First-principles data

## rhombohedral BFO
HSE06 hybrid DFT results
theoretical largest energy gap near the Fermi level: 3.455 eV
theoretical occupied-unoccupied gap: 3.455 eV
maximum local spin moment: 4.065 Bohr magnetons
measured: ordered moment = 4.11 μB (rhombohedrally distorted perovskite, single crystal, for Fe)

## InWO4F [C2/m]
HSE06 hybrid DFT results
theoretical largest energy gap near the Fermi level: 6.155 eV
theoretical occupied-unoccupied gap: 6.155 eV

## Cs2ZnSi [Cmcm], neutral Cu interstitial, 32-atom cell
M11 results
theoretical largest energy gap near the Fermi level: 4.359 eV
theoretical occupied-unoccupied gap: 4.359 eV
cell spin magnetic moment: 1 Bohr magnetons
maximum local spin moment: 0.113 Bohr magnetons

## Al3As6BGa2 [No. 8], neutral vacant B site, calculated in a cell of 72 atoms
DFT (PBEsol) results
theoretical largest energy gap near the Fermi level: 0.536 eV
theoretical occupied-unoccupied gap: 0.000 eV